1. cubic perovskite potassium niobate: vdW-DF2 G (polycrystalline average) 108 GPa, tensile modulus (isotropic) 266 GPa, aggregate Poisson's ratio 0.231, elastic stiffness c11 352 GPa, elastic stiffness c12 70.9 GPa, elastic stiffness c13 70.9 GPa [measured: C11 255 GPa (cubic perovskite), C12 80 GPa (cubic, high-temperature cubic phase)]
2. Heusler Ru₂MnGa (space group Fm-3m): vdW-DF-cx formation enthalpy -0.24 eV per atom
3. monoclinic gallium(III) oxide: RPBE cell parameter a 12.599 Å, unit cell dimension b 3.108 Å, unit-cell parameter c 5.928 Å, ∠(a, c) 103.68 deg [measured: a = 12.2 Å (beta (monoclinic), 300 K, on the paper's own axes)]
4. rock-salt tantalum carbide (space group Fm-3m): revTPSS cell parameter a 4.448 Å [measured: a = 4.455 Å (cubic)]